Simulation summary

Li2CuSn (F-43m, No. 216) by DFT-PBEsol -> lattice constant a 6.215 angstrom, volumetric mass density 5.426 g/cc, ⟨d_NN⟩ 2.691 angstrom; vs experiment: a = 6.282 Å (powder X-ray diffraction)
zinc-blende ZnSe (F-43m), +2% biaxial strain in the (111) plane by DFT-PBEsol -> lattice constant a 5.682 angstrom, volumetric mass density 5.231 g/cc, ⟨d_NN⟩ 2.443 angstrom, shortest Zn–X distance (X in the first shell) 2.443 angstrom, longest Zn bond length in the first coordination shell 2.466 angstrom, relative change in the (111) interplanar spacing -1.276 %; vs experiment: unstrained ZnSe (F-43m): density = 5.27 g/cm³ (300 K); unstrained ZnSe (cF8, F-43m): a = 5.66 Å
rock-salt RbCl (Fm-3m), at 0.5 GPa by DFT-PBEsol -> lattice constant a 6.480 angstrom, volumetric mass density 2.952 g/cc, ⟨d_NN⟩ 3.240 angstrom, shortest Rb–X distance (X in the first shell) 3.240 angstrom, longest Rb bond length in the first coordination shell 3.240 angstrom, dilatation ΔV/V -2.792 %; vs experiment: RbCl (Fm-3m) at ambient pressure: a = 6.55 Å; RbCl (cubic, Fm-3m) at ambient pressure: density = 2.8 g/cm³ (given as specific gravity)
fluorite-type PtSn2 (Fm-3m) by DFT-PBEsol -> lattice constant a 6.457 angstrom, volumetric mass density 10.67 g/cc, ⟨d_NN⟩ 2.796 angstrom; vs experiment: a = 6.426 Å (fluorite or antifluorite type)
tetragonal YC2 (I4/mmm, No. 139), ε_[001] = -3%, uniaxial by DFT-PBEsol -> lattice constant a 3.633 angstrom, lattice parameter c 5.964 angstrom, volumetric mass density 4.765 g/cc, ⟨d_NN⟩ 1.639 angstrom, shortest C–X distance (X in the first shell) 1.290 angstrom, longest C bond length in the first coordination shell 1.290 angstrom; vs experiment: unstrained YC2 (CaC2 type, I4/mmm): a = 3.664, c = 6.169 Å (297 K, neutron diffraction); unstrained YC2 (tetragonal, I4/mmm): density = 4.53 g/cm³ (theoretical)
AlB2N3 (I-4m2, No. 119), under biaxial strain of -0.8% in the (001) plane by DFT-PBEsol -> lattice constant a 2.686 angstrom, lattice parameter c 11.97 angstrom, volumetric mass density 3.486 g/cc, ⟨d_NN⟩ 1.639 angstrom, shortest B–X distance (X in the first shell) 1.599 angstrom, longest B bond length in the first coordination shell 1.610 angstrom
rock-salt YAs (Fm-3m, No. 225) by DFT-PBEsol -> lattice constant a 5.749 angstrom, volumetric mass density 5.728 g/cc, ⟨d_NN⟩ 2.874 angstrom, average distance between Y and its 6 nearest neighbours 2.874 angstrom; vs experiment: a = 5.786 Å (NaCl type), density = 5.59 g/cm³ (cubic)
antifluorite K2S, P = 4 GPa by DFT-PBEsol -> lattice constant a 6.974 angstrom, volumetric mass density 2.159 g/cc, ⟨d_NN⟩ 3.020 angstrom, shortest K–X distance (X in the first shell) 3.020 angstrom, longest K bond length in the first coordination shell 3.020 angstrom, dilatation ΔV/V -13.19 %; vs experiment: K2S (Fm-3m) at ambient pressure: density = 1.74 g/cm³; K2S (anti-fluorite, Fm-3m) at ambient pressure: a = 7.406 Å (298 K)
gamma-TiAl (P4/mmm) by DFT-PBEsol -> lattice constant a 2.797 angstrom, lattice parameter c 4.031 angstrom, volumetric mass density 3.942 g/cc, ⟨d_NN⟩ 2.797 angstrom; vs experiment: TiAl (tetragonal P4/mmm): a = 2.826, c = 4.074 Å (phase in multiphase Dy-doped Ti-Al alloy, XRD Rietveld refinement); TiAl (γ, P4/mmm): density = 3.83 g/cm³
CuPt-ordered In2PAs by DFT-PBEsol -> lattice constant a 4.230 angstrom, lattice parameter c 20.74 angstrom, volumetric mass density 5.202 g/cc, ⟨d_NN⟩ 2.570 angstrom
α-Pt2Si, P = 6 GPa by DFT-PBEsol -> lattice constant a 3.903 angstrom, lattice parameter c 5.879 angstrom, volumetric mass density 15.51 g/cc, ⟨d_NN⟩ 2.443 angstrom, shortest Pt–X distance (X in the first shell) 2.443 angstrom, longest Pt bond length in the first coordination shell 2.940 angstrom; vs experiment: Pt2Si (I4/mmm) at ambient pressure: density = 16.268 g/cm³ (X-ray); Pt2Si (ZrH2 type, I4/mmm) at ambient pressure: a = 3.93, c = 5.92 Å
CdCN2 (R-3m, No. 166), P = 5 GPa by DFT-PBEsol -> lattice constant a 3.451 angstrom, lattice parameter c 14.51 angstrom, volumetric mass density 5.072 g/cc, ⟨d_NN⟩ 1.503 angstrom, shortest N–X distance (X in the first shell) 1.231 angstrom, longest N bond length in the first coordination shell 1.231 angstrom; vs experiment: CdCN2 (R-3m) at ambient pressure: a = 3.532, c = 14.555 Å (diffraction)
ScAlN2 (R-3m, No. 166), under biaxial strain of -1.6% in the (0001) plane by DFT-PBEsol -> lattice constant a 2.985 angstrom, lattice parameter c 14.79 angstrom, volumetric mass density 4.366 g/cc, ⟨d_NN⟩ 2.091 angstrom, shortest Sc–X distance (X in the first shell) 2.178 angstrom, longest Sc bond length in the first coordination shell 2.178 angstrom
rock-salt TiN by DFT-PBEsol -> lattice constant a 4.204 angstrom, volumetric mass density 5.532 g/cc, ⟨d_NN⟩ 2.102 angstrom, average distance between Ti and its 6 nearest neighbours 2.102 angstrom; vs experiment: a = 4.241 Å (NaCl type, 298 K, 50.0 at.% N), density = 5.29 g/cm³
NaMgAs (P4/nmm, No. 129), under biaxial strain of +2% in the (001) plane by DFT-PBEsol -> lattice constant a 4.463 angstrom, lattice parameter c 7.029 angstrom, volumetric mass density 2.898 g/cc, ⟨d_NN⟩ 2.778 angstrom, shortest Na–X distance (X in the first shell) 2.944 angstrom, longest Na bond length in the first coordination shell 3.673 angstrom; vs experiment: unstrained NaMgAs (P4/nmm): a = 4.417, c = 7.13 Å (diffraction)
La2O2Se (P-3m1, No. 164), ε_[0001] = +2.25%, uniaxial by DFT-PBEsol -> lattice constant a 4.020 angstrom, lattice parameter c 7.253 angstrom, volumetric mass density 6.359 g/cc, ⟨d_NN⟩ 2.551 angstrom, shortest O–X distance (X in the first shell) 2.408 angstrom, longest O bond length in the first coordination shell 2.427 angstrom; vs experiment: unstrained La2O2Se (hexagonal La2O3 type, P-3m1): a = 4.07, c = 7.124 Å